DFT results

With HSE06, we obtain for InTe2 (P-3m1) a volume of 30.0 Å³ per atom.

With rev-vdW-DF2, we obtain for TaSn3S2Se6 (P3m1) (at 1.5 GPa) a density of states within about 0.4 eV of the Fermi level of 0.236 states/eV per atom.

Calculations on ErAuZn4 (F-43m) with r2SCAN yield a computed band gap of 0.00 eV.

With PBEsol, we obtain for RbGeCl3 (Pmn2_1) a formation energy of -1.32 eV per atom.

With EAM (force field), we obtain for PtPd2Cu9 (P4/mmm) an elastic constant C44 of 63.73 GPa, a Poisson's ratio (Hill average) of 0.360, a longitudinal speed of sound in a polycrystal of 4.008 km/s, a transverse speed of sound in a polycrystal of 1.875 km/s and an elastic Debye temperature of 271.9 K.

Calculations on ZnCdVN3 (Cm) with r2SCAN yield an onset of strong absorption (10 per μm) of 2.273 eV, a reflectance at 589 nm of 32.12 %, a refractive index at 589 nm of 3.599, an extinction coefficient at 589 nm of 0.239, a refractive index at 193 nm of 1.768 and an extinction coefficient at 193 nm of 1.843.

With r2SCAN+rVV10, we obtain for MgZrRuRh (P-42m) a volume of 15.9 Å³ per atom.

Calculations on Cu3Se2 (R32) (under an applied pressure of 4 GPa) with PBEsol yield a volume of 15.5 Å³ per atom. When Cu3Se2 (P-421m) at ambient pressure is measured, the volume is 17.56 Å³/atom (diffraction).

With HSE06, we obtain for TiMnPd6 (P4/mmm) (under an applied pressure of 10 GPa) a computed band gap of 0.00 eV.

With PBEsol+SOC, we obtain for SrY3Mg4 (P4/mmm) a density of states within about 0.2 eV of the Fermi level of 1.219 states/eV per atom.

With r2SCAN+D3(BJ), we obtain for C14H18Ag2Cl4As2 (C2/m) a density of states within about 0.4 eV of the Fermi level of 0.078 states/eV per atom.

Calculations on Cs2In2Bi2S (I4/mmm) with PBEsol yield a computed band gap of 0.00 eV.

With rev-vdW-DF2, we obtain for WV2S4Se2 (P-6m2) (on the lattice of WTa2S4Se2) a net magnetic moment of 0.17 μB per atom.

Calculations on Fe4CoNi3 (P4mm) with MACE-MPA-0 (machine-learned potential) yield a shear modulus (Hill average) of 58.07 GPa, a Young's modulus (Hill average) of 156.9 GPa, an elastic constant C11 of 315.0 GPa, an elastic constant C12 of 56.40 GPa, an elastic constant C13 of 143.9 GPa and an elastic constant C33 of 263.0 GPa.

Calculations on Nb3In (P4/mmm) with rev-vdW-DF2 yield a density of states within about 0.2 eV of the Fermi level of 0.653 states/eV per atom, a shear modulus (Hill average) of 58.78 GPa, a Young's modulus (Hill average) of 155.3 GPa, an elastic constant C11 of 222.0 GPa, an elastic constant C12 of 121.8 GPa and an elastic constant C13 of 111.9 GPa.

With PET-OMat-S (machine-learned potential), we obtain for PbCoS2 (P4/nmm) a shear modulus (Hill average) of 15.73 GPa, a Young's modulus (Hill average) of 43.48 GPa, an elastic constant C11 of 102.9 GPa, an elastic constant C12 of 61.92 GPa, an elastic constant C13 of 35.75 GPa and an elastic constant C33 of 88.67 GPa.